First-principles data

HgCdSTe (space group R3m, #160), (11-20) face, slab thickness = 8.7 Å by r²SCAN -> electron affinity 4.37 eV
wurtzite BP, (10-10) face, slab thickness = 5.5 Å by LDA -> electron affinity 4.77 eV
SnSiO<sub>4</sub> (space group C222<sub>1</sub>, #20), (1 1 0) face, slab thickness = 15.3 Å by HSE -> electron affinity 5.29 eV
AlSb (space group F-43m, #216), (1 1 0) face, slab thickness = 19.8 Å by HSE06@PBE -> electron affinity 3.87 eV; vs experiment: electron affinity = 3.6 eV (single crystal, (110) face, 300 K)
YAlO<sub>3</sub> (space group P3m1, #156), (11-20) face, slab thickness = 6.6 Å by GGA-PBE -> electron affinity 1.34 eV
β-Li<sub>2</sub>SO<sub>4</sub> (space group P2<sub>1</sub>/c, #14), (1 0 0) face, slab thickness = 8.1 Å by GGA-PBE -> electron affinity 1.52 eV
Ge5Sn (space group P3m1), (11-20) surface, 6.2 Å film, hydrogen-capped by GGA-PBEsol -> electron affinity 3.57 eV
Zn2SSe (space group R3m), (11-20) surface, 7.8 Å film by HSE06@PBE -> electron affinity 3.31 eV
Cd<sub>5</sub>S<sub>2</sub>SeTe<sub>2</sub> (space group R3m, #160), (11-20) face, slab thickness = 4.3 Å by vdW-DF-C09 -> electron affinity 3.36 eV
AlIn<sub>2</sub>P<sub>2</sub>Sb (space group Imm2, #44), (0 1 0) face, slab thickness = 10.7 Å by r²SCAN -> electron affinity 4.14 eV
WS<sub>2</sub> (space group P6<sub>3</sub>/mmc, #194), nanosheet, 2 ML by PBE+D3(BJ) -> electron affinity 3.88 eV; vs experiment: WS2 (R3m): electron affinity = 3.62 eV (film, 1 layer, inverse photoemission with UPS)
AlGaSb<sub>2</sub> (space group R3m, #160), (11-20) face, slab thickness = 8.8 Å by r²SCAN -> electron affinity 3.99 eV
PbSnSi<sub>3</sub>CGe<sub>4</sub> (space group Cm, #8), (0 1 0) face, slab thickness = 3.9 Å by PW91 -> electron affinity 4.23 eV
As<sub>2</sub>Se<sub>3</sub> (space group P2<sub>1</sub>/c, #14), nanosheet, 2 ML by PBE+D3(BJ) -> electron affinity 3.98 eV
GeSb<sub>2</sub>Te<sub>4</sub> (space group R3m, #160), nanosheet, 1L by rVV10 (remark: doubtful) -> electron affinity 5.05 eV
zinc-blende GaN (space group F-43m, #216), (1 1 0) face, slab thickness = 9.5 Å by r²SCAN -> electron affinity 3.98 eV; vs experiment: GaN (P63mc): electron affinity = 4.11 eV